Task: estimate the PBEsol result for rock-salt cadmium oxide (+2% isotropic strain within the (001) plane).
Answer: mean atomic volume 13.2 Å³/atom
In experiments on unstrained CdO (Fm-3m), the volume is 12.94 Å³/atom (diffraction).

Q: What does HSE12s give for cubic SnRuLa₃ in Pm3̄m?
A: The mean atomic volume is 32.0 Å³/atom.

Task: estimate the r2SCAN result for TiTaNi5Pt in Pmm2.
Answer: mean atomic volume 12.4 Å³/atom

Task: estimate the r2SCAN result for orthorhombic PtPd₂Ti₃Ge₂Si in Amm2 (ε_[001] = +3%, uniaxial).
Answer: mean atomic volume 15.4 Å³/atom

Q: What does PET-OMAD-S (machine-learned potential) give for NaLi2LaP2 in P-3m1?
A: The mean atomic volume is 18.7 Å³/atom.

Q: What does r2SCAN give for YAgO2 in P63/mmc?
A: The mean atomic volume is 16.5 Å³/atom.

Task: estimate the SevenNet-l3i5+D3(BJ) (machine-learned potential) result for rhombohedral GaCdSbS in R3m.
Answer: mean atomic volume 26.8 Å³/atom

Task: estimate the r2SCAN result for tetragonal SnCdAg₂Te₄ in I4̄2m (ε_[001] = +1%, uniaxial).
Answer: mean atomic volume 34.0 Å³/atom

Q: What does WC give for tetragonal CuPd₂Fe in I4/mmm (parallel spins)?
A: The mean atomic volume is 13.2 Å³/atom.

Q: What does r2SCAN give for tetragonal Ga₃Co₄Ge in P4/mmm (remark: doubtful)?
A: The mean atomic volume is 11.7 Å³/atom.

Q: What does BEEF-vdW give for cubic AuScBa₂S₆ in Fm3̄m?
A: The mean atomic volume is 24.7 Å³/atom.

Task: estimate the PET-OMAD-S (machine-learned potential) result for tetragonal Hg₃CdTe₄ in I4̄2m.
Answer: mean atomic volume 34.5 Å³/atom

Task: estimate the HSE06 result for triclinic Ag₂SrSiO₃Se in P1 (remark: doubtful).
Answer: mean atomic volume 17.4 Å³/atom

Q: What does MACE-MPA-0 (machine-learned potential) give for monoclinic AlIn₅P₆ in Pm (+2.25% isotropic strain within the (010) plane)?
A: The mean atomic volume is 26.3 Å³/atom.

Q: What does PET-OMat-S (machine-learned potential) give for orthorhombic Al₄Co₅Ti₃ in Pmm2 (+4.5% isotropic strain within the (010) plane)?
A: The mean atomic volume is 13.7 Å³/atom.

Q: What does PBEsol give for cubic SnIn₃Ag₁₂ in Im3̄m?
A: The mean atomic volume is 17.8 Å³/atom.

Task: estimate the HSE06 result for tetragonal CuCaAsF in P4/nmm.
Answer: mean atomic volume 16.6 Å³/atom

Q: What does r2SCAN give for orthorhombic FeMg₃O₄ in Cmmm (remark: not the ground state)?
A: The mean atomic volume is 9.5 Å³/atom.

Q: What does HSE06+D3 give for hexagonal Xe (xenon) in P6₃/mmc?
A: The mean atomic volume is 72.2 Å³/atom.

Task: estimate the r2SCAN result for EuGe2-type barium disilicide (-1.5% isotropic strain within the (112̄0) plane).
Answer: mean atomic volume 24.9 Å³/atom
Measurements on unstrained BaSi2 (P-3m1) find a volume of 25.20 Å³/atom (diffraction).

Task: estimate the HSE06 result for tetragonal Zn₃Au₄La in P4/mmm.
Answer: mean atomic volume 20.5 Å³/atom

Q: What does MACE-MPA-0 (machine-learned potential) give for orthorhombic Sn₄NiCuZrHf in Pmm2?
A: The mean atomic volume is 19.8 Å³/atom.

Task: estimate the PBEsol result for rhombohedral H₆VO₃F₃ in R3m.
Answer: mean atomic volume 9.4 Å³/atom

Task: estimate the GFN1-xTB (tight binding) result for tetragonal GeSi₃ in P4̄m2.
Answer: mean atomic volume 22.5 Å³/atom